tetragonal SnGa$_4$Sb$_2$Te [I$\bar{4}$2m] was studied in evGW0, where its calculated band-gap energy equals 0.67 eV. Within GW (G0W0@r2SCAN), Tm2TiO5 [Pnma] (start: r²SCAN) (remark: 4f levels left out) is found to have a calculated band-gap energy of 5.84 eV. Experimentally, CaTiO3 (Pnma) has a band gap of 3.4 eV. orthorhombic perovskite calcium titanium oxide was studied in HSE06, where its calculated band-gap energy equals 3.93 eV. AgHg2AlS4 [Pmn21] was studied in HSE06, where its calculated band-gap energy equals 1.67 eV. Within HSE06 with spin-orbit coupling, tetragonal BiSn$_2$Ga [I$\bar{4}$2d] is found to have a calculated band-gap energy of 0.00 eV. Within evGW0, Zn3TeS2 [Cc] is found to have a calculated band-gap energy of 3.11 eV. As measured, HfGeTe4 (Cmc21) has an optical gap of 0.6 eV (assuming an indirect gap, at room temperature, from a Tauc plot of absorption). Within HSE06, HfGeTe4 [Cmc21] is found to have a calculated band-gap energy of 0.63 eV. orthorhombic Bi$_8$La$_8$Ca$_8$SrBa$_7$O$_{48}$ [F222] was studied in r2SCANh, where its calculated band-gap energy equals 3.77 eV.